When Rb2SrPbBr6 (P21/c) is calculated with GGA-PBE, the volume is 40 Å³ per atom.

We ran GGA-PBE on SnGe3 (R3m) (-1% uniaxial strain along [0001]) and found that its volume is 27 Å³ per atom.

When Th2SbN2 (I4/mmm, no. 139) (-2% biaxial strain in the (001) plane) is calculated with r²SCAN+SOC, the volume is 22 Å³ per atom. Experiment gives unstrained Th2SbN2 (I4/mmm) a volume of 22.25 Å³/atom (diffraction).

When MnFeCo6 (P4/mmm) is calculated with SevenNet-0 (machine-learned potential), the volume is 11 Å³ per atom.